gallium nitride (GaN), uniaxial strain ε = +1.2% along [1-100] by optB88-vdW => cell volume per atom 11.9 Å³/atom [observed: unstrained GaN (P63mc): volume = 11.52 Å³/atom (diffraction)]
monoclinic cadmium orthotellurate (Cd3TeO6) [P21/c, monoclinic], +2% equibiaxial strain in (001) by PBEsol => cell volume per atom 12.8 Å³/atom
monoclinic WTi2SnS8 [C2/m, monoclinic], uniaxial strain ε = +1% along [001] by PET-MAD-S 1.6 (machine-learned potential) => cell volume per atom 20.8 Å³/atom
tetragonal Zn4SbAs [P4mm, tetragonal] by optB88-vdW => cell volume per atom 18.9 Å³/atom
tetragonal CdMg4O5 [I-4m2, tetragonal] by PBEsol => cell volume per atom 12.7 Å³/atom
cubic V6FeGe [Pm-3, cubic] by MACE-MPA-0 (machine-learned potential) => cell volume per atom 12.7 Å³/atom
trigonal MoSSe [P-3m1, trigonal] by PBE+D3(BJ) => cell volume per atom 18.5 Å³/atom
rhombohedral TiSi3O8 [R-3m, rhombohedral], -2.25% equibiaxial strain in (11-20) by PBEsol => cell volume per atom 18.4 Å³/atom
monoclinic GaAlO3 [Cm, monoclinic], uniaxial strain ε = -1.5% along [001] by MACE-MPA-0 (machine-learned potential) => cell volume per atom 10.2 Å³/atom
rhombohedral LaAu3Al7 [R-3c, rhombohedral] by MACE-MPA-0 (machine-learned potential) => cell volume per atom 18.8 Å³/atom
monoclinic LaY5Al2O12 [Cm, monoclinic] by r2SCAN => cell volume per atom 13.4 Å³/atom
monoclinic Ga4PAs3 [Pc, monoclinic] by PET-OMat-S (machine-learned potential) => cell volume per atom 23.0 Å³/atom
SnSi11 [C222], +1.5% biaxial strain in the (001) plane by PET-MAD-S 1.6 (machine-learned potential) => cell volume per atom 16.7 Å³/atom
Cd3ZnSe4 [P-43m] by Stillinger-Weber (force field) => cell volume per atom 26.4 Å³/atom
orthorhombic Zr3NbTi4Si8 [Pmm2, orthorhombic] by PBE => cell volume per atom 16.1 Å³/atom
rhombohedral MgCdSnGeO6 [R3, rhombohedral], +3% equibiaxial strain in (0001) by r2SCAN => cell volume per atom 11.4 Å³/atom